Computed values

crystal & symmetry & case & theory & remark & result & experiment \\
\hline
ordered Hf0.25Zr0.5Ti0.25N & Pmm2 & (001) in-plane biaxial strain of +3% & r2SCAN & - & D(E) averaged from about 0.2 eV below to about 0.2 eV above EF 0.367 states/eV per atom; strain energy Es 31.35 meV atom⁻¹; mean in-plane stress σ∥ (positive = tensile) 14.52 GPa & - \\
GaIn3NSb3 & Amm2 & - & PBEsol & - & D(E) averaged from about 0.2 eV below to about 0.2 eV above EF 0.256 states/eV per atom & - \\
Ta2NbW2C5 & R-3m & -3% biaxial strain in the (0001) plane & PBEsol & doubtful & D(E) averaged from about 0.2 eV below to about 0.2 eV above EF 0.363 states/eV per atom & - \\
niobium diselenide (NbSe2) & P63/mmc & - & PBE+D3(BJ) & - & D(E) averaged from about 0.2 eV below to about 0.2 eV above EF 0.918 states/eV per atom; direction-averaged ωp 2.996 eV; ωp (basal plane) 3.291 eV; c-axis Drude plasma frequency 2.293 eV; direction-averaged ρλ 15.95 10⁻¹⁶ Ω m²; bulk resistivity × MFP, basal plane 12.18 10⁻¹⁶ Ω m² & plasma energy = 1.21 eV (along c, conductivity sum rule to 8), plasma energy = 2.71 eV (in the basal plane, from the integrated optical conductivity, on a single crystal) \\
palladosilicide (palladium silicide) & - & - & WC & - & D(E) averaged from about 0.2 eV below to about 0.2 eV above EF 0.207 states/eV per atom & - \\
yttrium lithium silicide (YLiSi) & P-62m & - & r2SCAN & doubtful & D(E) averaged from about 0.2 eV below to about 0.2 eV above EF 0.079 states/eV per atom & - \\
Cu2NiAg & R3m & - & vdW-DF-C09 & - & D(E) averaged from about 0.2 eV below to about 0.2 eV above EF 0.535 states/eV per atom; average Fermi velocity 5.398 10⁵ m/s & - \\
δ-tungsten mononitride & - & (11-20) in-plane biaxial strain of -1.5% & PBEsol & - & D(E) averaged from about 0.2 eV below to about 0.2 eV above EF 0.477 states/eV per atom; average Fermi velocity 7.383 10⁵ m/s; strain energy Es 12.00 meV atom⁻¹; mean in-plane stress σ∥ (positive = tensile) -12.90 GPa & - \\
iron nickel hydride (FeNiH4) & Cmmm & - & PBE & - & D(E) averaged from about 0.2 eV below to about 0.2 eV above EF 0.573 states/eV per atom; spin polarization P close to the Fermi level -72.05 %; maximum site-projected spin moment 1.944 Bohr magnetons & - \\
WMo3N4 & P-3m1 & -2% biaxial strain in the (0001) plane & PBE & - & D(E) averaged from about 0.2 eV below to about 0.2 eV above EF 0.375 states/eV per atom; strain energy Es 18.44 meV atom⁻¹; mean in-plane stress σ∥ (positive = tensile) -15.27 GPa & - \\
HfSi2C2Sn & P3m1 & - & PBE & - & D(E) averaged from about 0.2 eV below to about 0.2 eV above EF 0.395 states/eV per atom & - \\
chromium iron boride (CrFeB4) & P-6m2 & +2% [1-100] uniaxial strain, lateral dimensions fixed & PBEsol & - & D(E) averaged from about 0.2 eV below to about 0.2 eV above EF 0.486 states/eV per atom; strain energy Es 4.072 meV atom⁻¹; uniaxial stress (tension positive) 8.496 GPa & - \\
CrCuAsI & R3m & - & RPBE & - & D(E) averaged from about 0.2 eV below to about 0.2 eV above EF 0.207 states/eV per atom; average Fermi velocity 2.215 10⁵ m/s; spin polarization P close to the Fermi level 99.73 %; maximum site-projected spin moment 3.217 Bohr magnetons & - \\
gadolinium ruthenium nickel silicide (GdRuNiSi2) & I-4m2 & +2.25% [001] uniaxial strain, lateral dimensions fixed & PBE & - & D(E) averaged from about 0.2 eV below to about 0.2 eV above EF 0.508 states/eV per atom; spin polarization P close to the Fermi level 0.27 %; maximum site-projected spin moment 6.801 Bohr magnetons; strain energy Es 5.229 meV atom⁻¹; uniaxial stress (tension positive) 4.609 GPa & - \\
cobalt palladium silicide (CoPdSi2) & Pmc21 & - & PBE & - & D(E) averaged from about 0.2 eV below to about 0.2 eV above EF 0.313 states/eV per atom & - \\
gamma-CuTi & P4/nmm & - & PBEsol & - & D(E) averaged from about 0.2 eV below to about 0.2 eV above EF 0.616 states/eV per atom; average Fermi velocity 3.643 10⁵ m/s & - \\
WTi4C5 & R-3m & - & TPSS & - & D(E) averaged from about 0.2 eV below to about 0.2 eV above EF 0.240 states/eV per atom & - \\
Ga-Al compound GaAl2 & P-3m1 & shear strain of +4.5% between the [1-100] and [0001] directions & PBEsol & - & D(E) averaged from about 0.2 eV below to about 0.2 eV above EF 0.384 states/eV per atom; strain energy Es 0.803 meV atom⁻¹; stress in shear 0.200 GPa & - \\
Rh-Mg compound RhMg & Pm-3m & in the RhAl lattice & SCAN & - & D(E) averaged from about 0.2 eV below to about 0.2 eV above EF 0.427 states/eV per atom & - \\
LaInGe & P-6m2 & - & PBEsol & - & D(E) averaged from about 0.2 eV below to about 0.2 eV above EF 0.230 states/eV per atom; average Fermi velocity 5.392 10⁵ m/s & - \\
gallium antimonide (GaSb) & I-4m2 & at a pressure of 0.5 GPa & LDA & - & D(E) averaged from about 0.2 eV below to about 0.2 eV above EF 0.393 states/eV per atom; average Fermi velocity 11.88 10⁵ m/s & - \\
ordered Ta0.5Nb0.5MoSe4 & - & isolated sheet, +1.5% in-plane uniaxial strain perpendicular to the shortest lattice vector, other dimensions fixed & r2SCAN & - & D(E) averaged from about 0.2 eV below to about 0.2 eV above EF 0.474 states/eV per atom; strain energy Es 2.333 meV atom⁻¹; 2D uniaxial stress σ (positive in tension) 1.521 N/m & - \\
Ru2CB & R-3m & - & LDA & - & D(E) averaged from about 0.2 eV below to about 0.2 eV above EF 0.405 states/eV per atom; average Fermi velocity 4.956 10⁵ m/s & - \\
HgSiBi2 & P3m1 & at a pressure of 3 GPa & r2SCAN & - & D(E) averaged from about 0.2 eV below to about 0.2 eV above EF 0.470 states/eV per atom & - \\